Formula	Symmetry	System	Method	Remark	Result	experiment
ZnFeHf$_{4}$	P4/mmm	-	GGA-PBEsol	-	bulk modulus B 132 GPa	-
NaNiAsO4	P-1	-	DFT-LDA	-	largest single-site spin moment (m$_{max}$) 1.543 μ_B	-
Mn2Fe3Pd	C2/m	-	HSE	-	electronic DOS in a window of about ±0.2 eV centered on the Fermi energy 0.491 states/eV per atom; electron spin polarization in an energy window around E$_{F}$ -57.44 %; largest single-site spin moment (m$_{max}$) 3.658 μ_B	-
Y2Pt3NiGe4	C222	Al substituting for Ge (site 2 of 3), 1 in 12	TM	doubtful: it includes the strain energy of another functional's geometry	substitution energy E$_{sub}$ -0.66 eV	-
ScZr2Co	Pnma	(100) surface, 6.2 Å film	GGA-PBEsol	-	WF 3.59 eV	-
uranous-uranic oxide (U$_{3}$O$_{8}$)	P-31m	-	MACE-MPA-0 (machine-learned potential)	-	atomic volume 14.2 Å³ per atom	volume = 15.12 Å³/atom (diffraction)
YHf5N6	C2/m	(010) surface, 14.5 Å film	HSEsol	-	WF 3.51 eV	-
CoMg$_{4}$(001) surface	C2/c	film thickness 7.8 Å	r²SCAN	doubtful: it includes the strain energy of another functional's geometry	γ$_{surf}$ 0.91 J/m^2	-